Calculated properties

## tetragonal CuKOF<sub>2</sub> [P4/mmm]
r²SCAN results
theoretical band gap: 0.00 eV

## tetragonal ordered Hg<sub>0.5</sub>Zn<sub>0.5</sub>Se [P-4m2]
r2SCANh results
theoretical band gap: 0.88 eV

## monoclinic SnPb<sub>2</sub>ClF<sub>5</sub> [Cm]
HSE results
theoretical band gap: 3.93 eV

## RaAg2 [P6/mmm]
r²SCAN results
theoretical band gap: 0.00 eV

## monoclinic Nb<sub>2</sub>Hg<sub>2</sub>O<sub>6</sub>Se [C2]
HSE results
theoretical band gap: 3.05 eV

## Cs2PtI6 [Fm-3m]
HSE results
theoretical band gap: 1.15 eV
measured: optical gap = 1.3 eV (powder, UV-vis-NIR with integrating sphere)

## vacancy-ordered double perovskite cesium hexaiodozirconate
HSE results
theoretical band gap: 2.69 eV

## monoclinic LuH<sub>6</sub>P<sub>3</sub>O<sub>6</sub> [C2/m]
HSE results
theoretical band gap: 6.73 eV